Simulation summary

DFT-PBEsol run on BAl2As2Sb (I-4m2) (remark: without LO-TO splitting) finished: highest optical phonon frequency at Γ = 559 1/cm
DFT-PBEsol run on β-NiAl (remark: without LO-TO splitting) finished: highest optical phonon frequency at Γ = 304 1/cm
PET-OMAD-S (machine-learned potential) run on PdIn (Pm-3m) (remark: without LO-TO splitting) finished: highest optical phonon frequency at Γ = 146 1/cm
PET-OMAD-S (machine-learned potential) run on IrCuAl4 (I422) (remark: without LO-TO splitting) finished: highest optical phonon frequency at Γ = 337 1/cm
PET-OMAD-S (machine-learned potential) run on zinc blende AlP (remark: without LO-TO splitting) finished: highest optical phonon frequency at Γ = 432 1/cm; vs measured: zone-centre TO phonon = 54.62 meV (zincblende, 300 K)
DFT-PBEsol run on γ-TiAl (remark: without LO-TO splitting) finished: highest optical phonon frequency at Γ = 308 1/cm
DFT (r2SCAN) run on hexagonal Na3P, +2% (0001) biaxial strain, out-of-plane dimension fixed (remark: without LO-TO splitting) finished: highest optical phonon frequency at Γ = 229 1/cm
DFT-PBEsol run on NaZnN (F-43m) (remark: without LO-TO splitting) finished: highest optical phonon frequency at Γ = 405 1/cm
PET-OMAD-S (machine-learned potential) run on rock salt TaC (Fm-3m) (remark: without LO-TO splitting) finished: highest optical phonon frequency at Γ = 565 1/cm
DFT-PBEsol run on SrGaSiH (P3m1) (remark: without LO-TO splitting) finished: highest optical phonon frequency at Γ = 1107 1/cm
PET-OMAD-S (machine-learned potential) run on L12 ScAl3 (Pm-3m) (remark: without LO-TO splitting) finished: highest optical phonon frequency at Γ = 326 1/cm
DFT (r2SCAN) run on antiperovskite Ti3AlC (remark: without LO-TO splitting) finished: highest optical phonon frequency at Γ = 694 1/cm
PET-OMAD-S (machine-learned potential) run on fluorite-type PtAl2 (Fm-3m), +3% biaxial strain in the (110) plane (remark: without LO-TO splitting) finished: highest optical phonon frequency at Γ = 290 1/cm
DFT-PBEsol run on hexagonal VB2 (remark: without LO-TO splitting) finished: highest optical phonon frequency at Γ = 945 1/cm
MACE-MPA-0 (machine-learned potential) run on MgRu2 (Fd-3m) (remark: without LO-TO splitting) finished: highest optical phonon frequency at Γ = 242 1/cm
SevenNet-0 (machine-learned potential) run on ZrNbSi2 (R-3m) (remark: doubtful: it relaxed to a cell whose proportions differ from the given one's by over 8%; without LO-TO splitting) finished: highest optical phonon frequency at Γ = 368 1/cm
PET-OMAD-S (machine-learned potential) run on zinc-blende GaN (F-43m) (remark: without LO-TO splitting) finished: highest optical phonon frequency at Γ = 530 1/cm; vs measured: highest zone-centre phonon = 552 cm⁻¹
DFT (r2SCAN) run on ZrTaCN (P3m1) (remark: without LO-TO splitting) finished: highest optical phonon frequency at Γ = 710 1/cm
DFT-PBEsol run on W2GeSi (P-6m2) (remark: without LO-TO splitting) finished: highest optical phonon frequency at Γ = 437 1/cm
DFT-PBEsol run on Mo3Ni (Pm-3m) (remark: without LO-TO splitting) finished: highest optical phonon frequency at Γ = 268 1/cm
WC run on CaCN2 (R-3m), (0001) biaxial strain, ε = +0.75% (remark: without LO-TO splitting) finished: highest optical phonon frequency at Γ = 2053 1/cm; vs measured: unstrained CaCN2 (R-3m): highest zone-centre phonon = 2031 cm⁻¹ (powder, IR absorption)
PET-OMat-S (machine-learned potential) run on hexagonal MgB2, pressurized to 5 GPa (remark: without LO-TO splitting) finished: highest optical phonon frequency at Γ = 700 1/cm
PET-OMAD-S (machine-learned potential) run on LaRu2Si2 (I4/mmm) (remark: without LO-TO splitting) finished: highest optical phonon frequency at Γ = 381 1/cm
DFT (r2SCAN) run on Ta2CuAl (P4/mmm) (remark: without LO-TO splitting) finished: highest optical phonon frequency at Γ = 313 1/cm